First-principles data

- CuPt-ordered InGaAs2 (R3m): DFT (PBE) (remark: doubtful) shear modulus (VRH average) 29.78 GPa, E$_{VRH}$ 75.26 GPa, C$_{11}$ 95.29 GPa, C$_{12}$ 34.37 GPa, C$_{13}$ 27.23 GPa, C$_{33}$ 109.7 GPa
- Bi$_4$NO$_4$Br (C2/m, #12): SevenNet-0 (machine-learned potential) lowest ω$_{opt}$(Γ) (< 0 if imaginary) -183.0 cm-1
- V3Co (Pm-3n), -0.8% biaxial strain in the (001) plane: DFT (PBEsol) theoretical density 7.297 g/cm^3, average nearest-neighbor distance ⟨d$_{NN}$⟩ 2.357 Å, minimum first-shell distance around V 2.281 Å, largest V–ligand distance in the first coordination shell 2.820 Å, out-of-plane strain normal to (001) 0.456 %
- yttrium orthoaluminate (Imma, #74), +1.5% axial strain in the [001] direction: DFT (PBE) volume per atom 10.5 Å3/atom; vs experimental value: unstrained YAlO3 (P63/mmc): volume = 12.34 Å³/atom (diffraction)
- HfTi2Nb2N5 (R3m): r2SCAN meta-GGA length of lattice vector a 3.080 Å, c 38.07 Å, theoretical density 8.442 g/cm^3, average nearest-neighbor distance ⟨d$_{NN}$⟩ 2.174 Å, minimum first-shell distance around N 2.133 Å, largest N–ligand distance in the first coordination shell 2.227 Å
- SnGeO$_4$, free-standing 2D crystal, uniaxial Δa/a$_0$ = +1.6%, with a the shortest lattice vector: rSCAN electron affinity χ 5.46 eV
- δ2-molybdenum mononitride, (0001)-plane biaxial strain: -2%: PET-OMAD-S (machine-learned potential) strain-induced change in total energy 15.12 meV per atom, mean in-plane stress σ$_∥$ (positive = tensile) -13.02 GPa
- NiPtFeMn (Pmm2, #25), (010)-plane biaxial strain: +3%: PET-OMat-S (machine-learned potential) volume per atom 13.4 Å3/atom
- WSSe (P3m1, #156): GFN1-xTB (tight binding) volume per atom 17.9 Å3/atom
- TaNbAl6 (Cmmm), -0.75% biaxial strain in the (010) plane: DFT (PBEsol) (remark: without LO-TO splitting) highest optical phonon frequency at Γ 408 cm-1
- TiAlPbLaO$_6$ (P4/nmm, #129): DFT (PBEsol) (remark: doubtful) effective mass of electrons 0.59 mₑ
- FeBa$_3$N$_3$ (P6$_3$/m, #176), (0001)-plane biaxial strain: -1.5%: DFT (PBEsol) magnetic moment per atom 0.00 μB/atom
- zincblende iron mononitride (F$\bar{4}$3m, #216), at 6 GPa: MACE-MPA-0 (machine-learned potential) volume per atom 9.1 Å3/atom; vs experimental value: FeN (F-43m) at ambient pressure: volume = 9.99 Å³/atom (diffraction)
- Sc$_2$InBN$_4$ (Cm, #8): RPBE (remark: doubtful: this method may have relaxed the cell to another structure than the given one) direction-averaged hole mass m$_h$ (harmonic mean) 1.204 mₑ
- Cu$_2$NiCo$_2$ (Imm2, #44), (010)-plane biaxial strain: +0.5%: DFT (PBEsol) length of lattice vector a 2.462 Å, b lattice parameter 3.565 Å, c 12.30 Å, theoretical density 9.339 g/cm^3, average nearest-neighbor distance ⟨d$_{NN}$⟩ 2.441 Å, minimum first-shell distance around Cu 2.439 Å
- SnGe$_9$ (R3m, #160), -3.6% axial strain in the [1$\bar{1}$00] direction: GFN1-xTB (tight binding) (remark: doubtful: the k-mesh, or the interpolation on it, may be too coarse) DOS within ~0.2 eV of E$_F$ 0.075 states/eV per atom
- Mg$_9$Co$_2$K (P6/mmm, #191): optB88-vdW magnetic moment per atom 0.00 μB/atom
- FeRh2Pd (P4mm): DFT (PBE) magnetic moment per atom 0.73 μB/atom
- hexagonal cadmium telluride, (0001)-plane biaxial strain: +1%: DFT (PBEsol) lowest ω$_{opt}$(Γ) (< 0 if imaginary) 25.40 cm-1
- Ba3Ca (Fm-3m): DFT (PBEsol) heat of formation 0.01 eV atom⁻¹
- ruthenium: r2SCAN meta-GGA length of lattice vector a 2.706 Å, c 4.271 Å, theoretical density 12.39 g/cm^3, average nearest-neighbor distance ⟨d$_{NN}$⟩ 2.646 Å, minimum first-shell distance around Ru 2.646 Å, largest Ru–ligand distance in the first coordination shell 2.706 Å; vs experimental value: a = 2.71 Å (hcp), density = 12.3 g/cm³ (hcp, 300 K)
- Mg8SSe4Te3 (P3m1): DFT (PBE) theoretical density 3.308 g/cm^3, average nearest-neighbor distance ⟨d$_{NN}$⟩ 2.620 Å, length of lattice vector a 4.359 Å, c 28.22 Å, Mg-site bond length averaged over the 4 nearest neighbours 2.666 Å
- VCdO$_3$ (Cmcm, #63): r2SCAN meta-GGA heat of formation -2.12 eV atom⁻¹
- MgAs2O6 (P42/mnm): DFT (PBEsol) volume per atom 9.5 Å3/atom